Calculated properties

Calculations on Bi2CeLi3 (C2/m, monoclinic) with GGA-PBEsol yield an average volume per atom of 23.0 Å3/atom. When Bi2CeLi3 (P-3m1) is measured, the volume is 23.63 Å³/atom (200 K, diffraction).
With HSE06, we obtain for a Se-on-S substitution (5-fold site) in Na3POS3 (Cmc21, orthorhombic) (with 4.17% selenium) a lattice parameter along the a axis of 9.570 Å, a cell parameter along the b axis of 11.67 Å, a c lattice constant of 5.935 Å, a mean separation between the doped site and its nearest neighbour (NN) of 2.228 Å and a relative variation of the volume per atom of 0.643 %.
Calculations on F substituting for O in Cs4RhO4 (I4/m) (1 in 16) with SevenNet-0+D3(BJ) (machine-learned potential) (remark: not the ground state) yield a substitutional energy of -2.24 eV.
Calculations on the (110) surface of TiVRhGa (F-43m) (10.8 Å film) with r2SCAN+D3(BJ)-ATM yield an electron work function of 4.43 eV.
Calculations on a Te-on-Br substitution in Sc2S2BrI (Pmm2, orthorhombic) (1 of 4 replaced) with MS1 yield a cell spin magnetic moment of 0.999 μ_B and a highest spin magnetic moment among all atomic sites of 0.429 μ_B.
With TM, we obtain for a (100)-oriented surface of AlCu2LaMg (I-4m2, tetragonal) (thickness t = 8.3 Å) an electron work function of 3.46 eV.
With r²SCAN, we obtain for FrHO (Cmc21, orthorhombic) a Voigt–Reuss–Hill shear modulus of 10.19 GPa, a Hill-averaged Young's modulus of 26.14 GPa, a ν_VRH of 0.282, a longitudinal wave velocity of the polycrystalline aggregate of 2.247 km s⁻¹, a transverse elastic wave velocity in the polycrystal of 1.238 km s⁻¹ and a Debye temperature from elastic constants of 151.4 K.
Calculations on a Te-on-Sb substitution (site 3 of 3) in AlGa6AsSb6 (Imm2, orthorhombic) (1 of 12 replaced) with r²SCAN yield a lattice parameter along the a axis of 4.312 Å, a cell parameter along the b axis of 30.24 Å, a c lattice constant of 6.090 Å, a ⟨dNN⟩ (dopant site, 4-fold coordination) of 2.760 Å and a relative variation of the volume per atom of 1.527 %.
Calculations on a neutral Au antisite on the Bi site in Bi2AuPd3Sb6 (R-3, rhombohedral) (48 atoms per supercell) with SCAN yield an average DOS within approximately ±0.4 eV of the Fermi level of 0.391 states/eV per atom.
With HSE06, we obtain for CdZnCa2As2 (P2/m, monoclinic) a theoretical VBM–CBM gap of 1.03 eV.
With MS1, we obtain for a Pd-on-Ni substitution in D019 InNi3 (1 of 18 replaced) (remark: doubtful: it includes the strain energy of another functional's geometry) a substitutional energy of -0.39 eV.
With r²SCAN, we obtain for the (110) surface of Zr2CrZn (P4/mmm) (4.6 Å film) an avg. NN distance rNN of 2.718 Å, a separation of the film's two opposite outermost atomic planes of 2.478 Å and a shortest interatomic distance of 2.679 Å.
Calculations on a (101)-oriented surface of Ir2Ta (I41/amd, tetragonal) (thickness t = 7.7 Å) with vdW-DF-cx yield an electron work function of 4.30 eV.
Calculations on the neutral Zn vacancy (next to 4 Pd and 4 Zn) in Zn2PdHf (F-43m, cubic) (32 atoms per supercell) with GGA-PBEsol yield an average DOS within approximately ±0.4 eV of the Fermi level of 0.444 states/eV per atom.
Calculations on a sheet of LaOAt (P4/nmm) (2 layers) with mTASK yield a valence band maximum below the vacuum level of 6.26 eV.
With rVV10, we obtain for GaAlSe3 (R3c) a theoretical occupied-unoccupied gap of 0.000 eV.
With HSE06, we obtain for a Se-on-Al substitution in Al2O3 (Pbcn, orthorhombic) (1 of 16 replaced) a lattice parameter along the a axis of 7.102 Å, a cell parameter along the b axis of 4.832 Å, a c lattice constant of 4.966 Å, a ⟨dNN⟩ (dopant site, 6-fold coordination) of 2.128 Å and a relative variation of the volume per atom of 2.976 %.
Calculations on RuZnO4 (P2/c) with GGA-PBEsol yield a formation energy of -1.05 eV per atom.
Calculations on Ba3Au3Ag2 (Cmcm) with GGA-PBEsol yield a Debye temperature from elastic constants of 155.3 K.
Calculations on an Ag-on-Ni substitution (12-fold site) in Ni7Ca3B2 (C2/m, monoclinic) (1 of 21 replaced) with N12 (remark: doubtful: it includes the strain energy of another functional's geometry) yield a substitutional energy of 1.17 eV.
With GGA-PBEsol, we obtain for a Hg-on-Ga substitution (site 2 of 2) in Ga2In3P4As (Cm, monoclinic) (1 of 6 replaced) (remark: doubtful) a substitutional energy of 1.41 eV.
Calculations on a (001)-oriented surface of PtMg2Sr (Cmcm, orthorhombic) (thickness t = 4.1 Å) with r²SCAN yield an E_surf of 0.77 J/m².
With r²SCAN, we obtain for a Sn-on-P substitution in In4N2PAs (Pmm2, orthorhombic) (1 of 4 replaced) a lattice parameter along the a axis of 3.946 Å, a cell parameter along the b axis of 7.541 Å, a c lattice constant of 5.688 Å, a ⟨dNN⟩ (dopant site, 4-fold coordination) of 2.759 Å and a relative variation of the volume per atom of 1.922 %.
With HSE06, we obtain for a (100)-oriented surface of CaBaTe4 (P4/nbm, tetragonal) (thickness t = 13.8 Å) a valence band maximum below the vacuum level of 4.89 eV.